First-principles data

Ca4Pd4ZnAg [C2/m] by r2SCAN meta-GGA -> mean density of states in a window of roughly ±0.4 eV centred on EF 0.361 states/eV per atom, highest zone-center phonon frequency of the computed cell 221.7 cm-1, ΔH_mix relative to Ca2Pd2Zn (Immm) and Ca2Pd2Ag (Immm) -5.002 meV atom⁻¹
Ca2PdAuP2 [Amm2] by r2SCAN-L (remark: doubtful) -> mean density of states in a window of roughly ±0.4 eV centred on EF 0.292 states/eV per atom
AgAu5Zn4 [C2/m] by HSE06 hybrid DFT -> mean density of states in a window of roughly ±0.4 eV centred on EF 0.216 states/eV per atom
In2Sc3P4N [Cm] by HSE06 hybrid DFT -> mean density of states in a window of roughly ±0.4 eV centred on EF 0.120 states/eV per atom
Ba3PtAu2As3 [R32] by HSE06 hybrid DFT -> mean density of states in a window of roughly ±0.4 eV centred on EF 0.179 states/eV per atom, G_VRH 31.87 GPa, Hill-averaged Young's modulus 81.31 GPa, highest zone-center phonon frequency of the computed cell 202.6 cm-1, ΔH_mix relative to BaAuAs (P-6m2) and BaPtAs (P-6m2) -9.017 meV atom⁻¹, polycrystalline Poisson's ratio ν (Hill average) 0.276
Pd3Ag [Cmmm] by HSE06 hybrid DFT -> mean density of states in a window of roughly ±0.4 eV centred on EF 0.727 states/eV per atom
AlB2 [P6/mmm] by HISS -> mean density of states in a window of roughly ±0.4 eV centred on EF 0.103 states/eV per atom
Ta2NbV3Mn6 [Cmmm], +1% biaxial strain in the (010) plane by mBEEF -> mean density of states in a window of roughly ±0.4 eV centred on EF 0.357 states/eV per atom
Hf2Zr3TiN6 [P-62m] by DFT-LDA -> mean density of states in a window of roughly ±0.4 eV centred on EF 0.294 states/eV per atom
Nb6C2ON3 [Cm], -1.2% equibiaxial strain in (001) by HSE06 hybrid DFT -> mean density of states in a window of roughly ±0.4 eV centred on EF 0.116 states/eV per atom, strain energy per atom 6.234 meV atom⁻¹, average in-plane stress (σxx + σyy)/2 (tensile > 0) -7.362 GPa
Y6P3TeS2 [C2/m], sheared by +2.25% between the [100] and [010] axes by optB86b-vdW -> mean density of states in a window of roughly ±0.4 eV centred on EF 0.345 states/eV per atom
Co2RhNi3Cd6 [Immm] by r2SCAN meta-GGA -> mean density of states in a window of roughly ±0.4 eV centred on EF 0.525 states/eV per atom, maximum spin magnetic moment on a single atom 1.812 μB
PdAuZn10 [C2/m] by HSE06 hybrid DFT -> mean density of states in a window of roughly ±0.4 eV centred on EF 0.189 states/eV per atom
TaGaB [P2_1/m] by SCAN -> mean density of states in a window of roughly ±0.4 eV centred on EF 0.335 states/eV per atom
SrPtGe3 [Fmm2] by HSEsol -> mean density of states in a window of roughly ±0.4 eV centred on EF 0.267 states/eV per atom
HfGeSe4 [I41/a], +2.4% uniaxial strain along [100], other dimensions held by r2SCAN+D3(BJ) -> mean density of states in a window of roughly ±0.4 eV centred on EF 0.261 states/eV per atom
VCu2 [Cmcm] by rev-vdW-DF2 -> mean density of states in a window of roughly ±0.4 eV centred on EF 0.916 states/eV per atom
V5Co [P2/m] by HSE06 hybrid DFT -> mean density of states in a window of roughly ±0.4 eV centred on EF 0.641 states/eV per atom
Mg3CdZr4Zn4 [I4mm] by HSE06 hybrid DFT -> mean density of states in a window of roughly ±0.4 eV centred on EF 0.458 states/eV per atom, ΔH_mix relative to MgZrZn (P4/nmm) and CdZrZn (P4/nmm) -14.45 meV atom⁻¹
Si2Te3 [P-31m] by HSE06 hybrid DFT -> mean density of states in a window of roughly ±0.4 eV centred on EF 0.265 states/eV per atom
HfMgB4 [P6/mmm], m/n superlattice, m = 2, n = 2 by HSE12s -> mean density of states in a window of roughly ±0.4 eV centred on EF 0.117 states/eV per atom
Al2Ge2Se3S [Fmm2] by HSE06 hybrid DFT -> mean density of states in a window of roughly ±0.4 eV centred on EF 0.207 states/eV per atom, highest zone-center phonon frequency of the computed cell 469.5 cm-1
BaMgN4 [C2] by optB88-vdW -> mean density of states in a window of roughly ±0.4 eV centred on EF 0.550 states/eV per atom
NaLi2O9 [Imm2] by SCAN+rVV10 -> mean density of states in a window of roughly ±0.4 eV centred on EF 0.237 states/eV per atom
TiSSe [Pmn21] by r2SCAN+SOC -> mean density of states in a window of roughly ±0.4 eV centred on EF 0.250 states/eV per atom
NbReMo2Se8 [Pmm2], -1.5% equibiaxial strain in (010) by DFT-LDA -> mean density of states in a window of roughly ±0.4 eV centred on EF 0.455 states/eV per atom
CaLa2Co2 [P2/m] by DFT-LDA -> mean density of states in a window of roughly ±0.4 eV centred on EF 1.408 states/eV per atom
Ba4Zn3CdSn4 [Imm2] by DFT (PBEsol) -> mean density of states in a window of roughly ±0.4 eV centred on EF 0.395 states/eV per atom, G_VRH 25.48 GPa, Hill-averaged Young's modulus 62.69 GPa, highest zone-center phonon frequency of the computed cell 181.0 cm-1, polycrystalline Poisson's ratio ν (Hill average) 0.231, polycrystalline P-wave velocity 3.502 km/s
L10 NiPt [P4/mmm] by DFT (PBEsol) -> mean density of states in a window of roughly ±0.4 eV centred on EF 1.492 states/eV per atom, spin polarisation near the Fermi level -33.66 %, maximum spin magnetic moment on a single atom 0.719 μB; vs experiment: Ni0.5Pt0.5 (alloy, Fm-3m): ordered moment = 0.28 μB (for Ni, magnetic diffuse neutron scattering)
CoGe2 [Cmce], -0.75% equibiaxial strain in (001) by WC -> mean density of states in a window of roughly ±0.4 eV centred on EF 0.437 states/eV per atom
TiNbWAl [Cmm2] by HSE06 hybrid DFT -> mean density of states in a window of roughly ±0.4 eV centred on EF 0.390 states/eV per atom
SiGe4C [Cm] by HSE06 hybrid DFT -> mean density of states in a window of roughly ±0.4 eV centred on EF 0.024 states/eV per atom, highest zone-center phonon frequency of the computed cell 666.7 cm-1, ΔH_mix relative to Si5C (Imm2) and Ge5C (Imm2) 35.52 meV atom⁻¹